Crystal, Symmetry, System, Method, Remark, Result, observed
YGeTaO6, "P312, #149", -, mBJ, -, mean electron mass 0.97 electron masses, -
cesium tetrathioarsenate (Cs3AsS4), "I-43m, #217", -, PET-MAD-S 1.6 (machine-learned potential), -, lowest optical phonon at the zone centre (negative if imaginary) 32.26 cm⁻¹, -
K2NaLaF6, "I4/m, #87", -, DFT (PBEsol), -, density 3.330 g/cm³; mean distance to the nearest neighbour 2.373 Å; lattice constant a 6.232 Å; lattice constant c 9.093 Å; mean distance from the K site to its 8 nearest neighbours 2.927 Å, -
Cu2SiSe3, P21/c, -, DFT (PBEsol), -, mean electron mass 0.12 electron masses, -
Sc3InO, Pm-3m, +1.5% uniaxial strain along [111], HSE06 hybrid DFT, -, density of states within about 0.2 eV of the Fermi level 0.511 states/eV per atom, -
BaNiCu2, "R3m, #160", -, MACE-MPA-0 (machine-learned potential), -, volume 21.7 Å³ per atom, -
ZrPdGa, "P63/mmc, #194", -, OFR2, -, energy of formation -0.76 eV per atom, -
Ag3P11, "Cm, #8", "+2% biaxial strain in the (100) plane, other dimensions held", DFT (PBEsol), -, onset of strong absorption (10 per μm) 1.683 eV; reflectance at 589 nm 42.82 %; refractive index at 589 nm 4.421; extinction coefficient at 589 nm 1.242; refractive index at 193 nm 1.704; extinction coefficient at 193 nm 2.291, -
Ti2NbSn, P42/mmc, -, TM, -, net moment 0.19 μB per atom, -
Pb5Ge3O8, I4mm, -, DFT (PBEsol), -, volume 17.1 Å³ per atom, -
Mg6S5Se, "R3m, #160", -, r2SCAN meta-GGA, -, hole mass (harmonic mean over directions) 0.764 m_e, -
BaScAlO4, "Imma, #74", -, RPA@r2SCAN, -, energy of formation -3.18 eV per atom, -
BaSr2CdTe4, P2/m, -, MACE-MPA-0 (machine-learned potential), -, shear modulus (Hill average) 8.10 GPa; Young's modulus (Hill average) 22.46 GPa; Poisson's ratio (Hill average) 0.386; longitudinal speed of sound in a polycrystal 2.898 km/s; transverse speed of sound in a polycrystal 1.249 km/s; elastic Debye temperature 125.7 K, -
VTaO4, "P2/c, #13", -, HISS, -, net moment 0.33 μB per atom, -
CrNi6Pb, P4/mmm, -, PBEsol+SOC, -, net moment 0.22 μB per atom, -
ZnSc4As4S, "R3m, #160", -1% uniaxial strain along [11-20], r2SCAN meta-GGA, -, "hole mass (harmonic mean over directions) 1.945 m_e; energy relative to the unstrained cell 0.334 meV/atom; uniaxial stress, positive in tension -0.363 GPa", -
Y4Co2Sn5, C2/m, -0.5% biaxial strain in the (010) plane, HSE06 hybrid DFT, -, volume 22.9 Å³ per atom, -
Nb2TaAu2, I4/mmm, on the lattice of Nb2VAu2, HSE06 hybrid DFT, -, density of states within about 0.2 eV of the Fermi level 0.505 states/eV per atom; shear modulus (Hill average) 80.71 GPa; Young's modulus (Hill average) 218.4 GPa; elastic constant C11 330.3 GPa; elastic constant C12 239.2 GPa; elastic constant C13 195.3 GPa, -
TaAu5, "Cmmm, #65", -, r2SCAN meta-GGA, -, density of states within about 0.2 eV of the Fermi level 0.658 states/eV per atom; shear modulus (Hill average) 30.02 GPa; Young's modulus (Hill average) 84.97 GPa; Poisson's ratio (Hill average) 0.415; longitudinal speed of sound in a polycrystal 3.359 km/s; transverse speed of sound in a polycrystal 1.278 km/s, -
infinite-layer SrCuO2, "P4/mmm, #123", -, DFT (PBEsol), -, energy of formation -1.81 eV per atom, -
Y2Cr2C3, "C2/m, #12", -2% biaxial strain in the (001) plane, DFT-LDA, -, computed band gap 0.00 eV, -
corrosive sublimate (HgCl2), "Pnma, #62", +3% biaxial strain in the (100) plane, PET-OMat-S+D3(BJ) (machine-learned potential), -, volume 28.9 Å³ per atom, unstrained HgCl2 (Pnma): volume = 27.37 Å³/atom (diffraction)
MgGeTe2, "P4/mmm, #123", -, TPSSh, doubtful, computed band gap 0.19 eV, -
Co2Sn3Pb, "Fmm2, #42", -, PBEsol+DMFT, -, computed band gap 0.00 eV, -